At the HSE level, the (001) surface of SnS2 (Fd-3m) (7.8 Å film) shows a calculated band gap of 1.94 eV. In the lab, SnS2 (P-3m1) shows a band gap of 2.2 eV (n-type).

According to PBE0@PBE, monoclinic MoSe4W (C2/m, No. 12) has a calculated band gap of 1.89 eV. As measured, Mo0.5W0.5Se2 (monolayer, P63/mmc) has an optical gap of 1.57 eV (monolayer, 300 K, photoluminescence).